First-principles data

| crystal | space group | system | experimental value | method | remark | ω_max(Γ) [cm-1] |
|---|---|---|---|---|---|---|
| ZrS3 | P21/m | +1.5% uniaxial strain along [100] | unstrained ZrS3 (P21/m): highest zone-centre phonon = 529 cm⁻¹ (298 K, Ag mode, Raman) | r2SCAN+D3(BJ) | without LO-TO splitting | 543 |
| Cs2CaGeCl6 | Fm-3m | - | - | DFT-r2SCAN | without LO-TO splitting | 270 |
| RhBiSe | P2_13 | constrained to the RhSbSe lattice | - | DFT-PBEsol | without LO-TO splitting | 253 |
| pyrochlore-type indium disilicate | - | - | In2Si2O7 (C2/m): highest zone-centre phonon = 1175 cm⁻¹ (infrared spectroscopy) | MACE-MPA-0 (machine-learned potential) | without LO-TO splitting | 794 |
| TiRhCuGa | F-43m | +2.4% biaxial (111) strain at constant perpendicular cell length | - | DFT-r2SCAN | without LO-TO splitting | 225 |
| Ca2AuAs | Fm-3m | - | - | MACE-MPA-0 (machine-learned potential) | without LO-TO splitting | 167 |
| SrMgS2O8 | R-3 | under biaxial strain of +1.5% in the (0001) plane | - | MACE-MPA-0 (machine-learned potential) | without LO-TO splitting | 1106 |
| RbO2Cl | C2/c | - | - | DFT-PBEsol | without LO-TO splitting | 854 |
| ordered Mg0.75Cd0.25O | P-43m | - | - | vdW-DF3-opt1 | without LO-TO splitting | 521 |
| YRh2NiB | P4/mmm | [100] axis strained by +2%, remaining dimensions unchanged | - | PET-MAD-S 1.6 (machine-learned potential) | without LO-TO splitting | 528 |
| ordered Ga0.75In0.25As0.5Sb0.5 | Pmm2 | - | - | PET-OMAD-S (machine-learned potential) | without LO-TO splitting | 237 |
| Sc2RhPd | Fm-3m | - | - | DFT-r2SCAN | without LO-TO splitting | 258 |
| MgNiO2 | I4_1/amd | under biaxial strain of +2% in the (001) plane | - | DFT-r2SCAN | not the ground state; without LO-TO splitting | 529 |
| Cd2OTe | I-42d | under biaxial strain of -1.5% in the (001) plane | - | DFT-r2SCAN | without LO-TO splitting | 419 |
| Cd3Ir2Ag | P4/mmm | - | - | DFT-PBEsol | without LO-TO splitting | 185 |
| LaY3Pd4O10 | Pm | under biaxial strain of -1.2% in the (001) plane | - | DFT-r2SCAN | without LO-TO splitting | 625 |
| SnSe2 | R-3m | on the lattice of ZrSe2 | - | rVV10 | without LO-TO splitting | 232 |
| In2Al2NP3 | Pmm2 | -3% strain applied along the [010] axis | - | DFT-r2SCAN | without LO-TO splitting | 660 |
| HfZr2O | Cmmm | - | - | MACE-MPA-0 (machine-learned potential) | without LO-TO splitting | 419 |
| B5N3PAs | Imm2 | at 2 GPa | - | DFT-r2SCAN | without LO-TO splitting | 1045 |
| Y2ScAlS6 | R3 | - | - | r2SCAN+D3(BJ) | without LO-TO splitting | 357 |
| Ba2RuTaO6 | Fm-3m | - | - | DFT-r2SCAN | without LO-TO splitting | 787 |
| InGaAl2N3Sb | Pm | - | - | DFT-PBEsol | without LO-TO splitting | 789 |
| ZnLa3O | Pm-3m | on the lattice of MgLa3O | - | SevenNet-l3i5 (machine-learned potential) | without LO-TO splitting | 278 |
| YAu2Si2 | I4/mmm | - | - | DFT-PBEsol | without LO-TO splitting | 490 |
| MoWS6 | P4/n | - | - | DFT-r2SCAN | doubtful: it relaxed to a cell whose proportions differ from the given one's by over 8%; without LO-TO splitting | 560 |
| monoclinic hafnium molybdate | C2/c | -3% strain applied along the [100] axis | - | PET-OMat-S (machine-learned potential) | without LO-TO splitting | 958 |
| Pd3In | Pm-3m | under biaxial strain of -1.5% in the (111) plane | - | MACE-MPA-0 (machine-learned potential) | without LO-TO splitting | 186 |
| ordered Cd0.875Hg0.125Se | P3m1 | - | - | PET-MAD-S 1.6 (machine-learned potential) | without LO-TO splitting | 196 |
| AgF | P63/mmc | - | - | DFT-HSE06 | doubtful: it relaxed to a cell whose proportions differ from the given one's by over 8%; without LO-TO splitting | 321 |
| Rb6OTe2 | Fm-3m | on the lattice of Cs6OTe2 | - | DFT-r2SCAN | without LO-TO splitting | 277 |
| ordered Mg0.5Zn0.5O | P4/nmm | pressure: 4.5 GPa | - | DFT-PBEsol | without LO-TO splitting | 580 |